First-principles data

DFT-PBE run on Sn2Pb3SeTe4 (Cm, monoclinic) (remark: doubtful: it includes the strain energy of another functional's geometry) finished: formation energy per atom = -0.36 eV per atom
DFT-PBEsol run on LaCu2Si (R-3m) finished: atomic volume = 17.9 Å³/atom
SCAN run on zinc-blende CdTe (F-43m), +1% uniaxial strain along [001] finished: strain energy per atom = 0.237 meV per atom, σ_uniaxial (tensile > 0) = 0.260 GPa
DFT-PBEsol run on CdSnAl4O8 (F-43m, cubic) finished: calculated minimum direct energy gap = 1.575 eV
DFT-PBEsol run on TaNb2P3 (Fdd2, orthorhombic), (001) biaxial strain, ε = +1.5% finished: a-axis length = 4.760 angstrom, lattice constant b = 14.28 angstrom, unit-cell edge length c = 11.13 angstrom, ρ_calc = 8.073 g/cm3, average nearest-neighbor distance = 2.522 angstrom, distance from phosphorus to the closest atom in its first coordination shell = 2.521 angstrom
PET-MAD-S 1.6 (machine-learned potential) run on Ga2AlSbAs2 (Cm, monoclinic), (001) biaxial strain, ε = +1% finished: strain energy per atom = 1.567 meV per atom, average in-plane normal stress (+ tensile, − compressive) = 1.044 GPa
DFT-r2SCAN run on SnSi2Ge3 (I-4m2, tetragonal), (001) biaxial strain, ε = +3% finished: lowest Γ-point phonon frequency excluding acoustic modes (imaginary reported as negative) = 70.88 cm-1
rev-vdW-DF2 run on HfTaN2 (P-3m1, trigonal) finished: atomic volume = 11.3 Å³/atom
DFT-PBE run on Ba2LaTaO6 (Amm2, orthorhombic) finished: atomic volume = 18.4 Å³/atom
PET-MAD-S 1.6 (machine-learned potential) run on Pb3S2Se (Immm), +1.5% uniaxial strain along [100], other dimensions held (remark: without LO-TO splitting) finished: highest phonon wavenumber at q = 0 (without LO–TO splitting) = 193 cm-1
PBE+rVV10L run on ZrMoP2 (Imm2, orthorhombic), +0.5% [001] uniaxial strain finished: DOS within ~0.2 eV of EF = 0.287 states/eV per atom, strain energy per atom = 0.227 meV per atom, σ_uniaxial (tensile > 0) = 0.888 GPa
RPBE run on LiCaSn2 (F-43m, cubic) finished: DOS within ~0.2 eV of EF = 0.476 states/eV per atom, average Fermi velocity = 5.751 10⁵ m/s, C11 = 22.84 GPa, C12 = 36.51 GPa, C44 = 11.66 GPa
HSE03 run on AlSb (Cmcm) finished: calculated band gap = 0.00 eV; vs expt.: AlSb (F-43m): band gap = 1.63 eV (300 K, bulk)
RPBE run on TaW2Mo3C6 (P3m1, trigonal) (remark: doubtful: it includes the strain energy of another functional's geometry) finished: formation energy per atom = -0.19 eV per atom
LAK run on SnPbSi (Pm) (remark: doubtful: it includes the strain energy of another functional's geometry) finished: formation energy per atom = 0.27 eV per atom
PBE+D3(BJ) run on Al3B5N8 (P3m1, trigonal) finished: DOS within ~0.4 eV of EF = 0.189 states/eV per atom
HSE06@PBE run on YAl3B2N6 (P3m1, trigonal) finished: calculated minimum direct energy gap = 3.658 eV
DFT-PBE run on HfZrSiGeO8 (I-4m2, tetragonal) finished: calculated minimum direct energy gap = 5.006 eV
PET-OMat-S (machine-learned potential) run on Cd5MgS5Se (P31m, trigonal) finished: C44 = 15.46 GPa, isotropic Poisson ratio (VRH) = 0.350, polycrystalline longitudinal sound velocity = 4.146 km s⁻¹, polycrystalline shear wave velocity = 1.991 km s⁻¹, θD^el = 224.3 K
DFT-PBEsol run on PbSiBi2 (R3m) finished: calculated band gap = 0.00 eV
SevenNet-0+D3(BJ) (machine-learned potential) run on MgNb2O6 (P2/c) (remark: without LO-TO splitting) finished: highest phonon wavenumber at q = 0 (without LO–TO splitting) = 898 cm-1; vs expt.: MgNb2O6 (Pbcn): highest zone-centre phonon = 906.8 cm⁻¹ (powder, doped, Raman)
DFT-PBEsol run on Nb4MnC2S4 (P2/m, monoclinic), +2% [100] uniaxial strain finished: a-axis length = 5.759 angstrom, lattice constant b = 3.247 angstrom, unit-cell edge length c = 8.465 angstrom, ρ_calc = 6.234 g/cm3, average nearest-neighbor distance = 2.246 angstrom, distance from carbon to the closest atom in its first coordination shell = 2.186 angstrom
PET-OMAD-S (machine-learned potential) run on 4H-ZnS, P63mc starting geometry (form 2) finished: atomic volume = 19.2 Å³/atom; vs expt.: volume = 19.81 Å³/atom (4-layer polytype, diffraction)
DFT-PBE run on NdMn2BP (Cmcm) finished: formation energy per atom = -0.51 eV per atom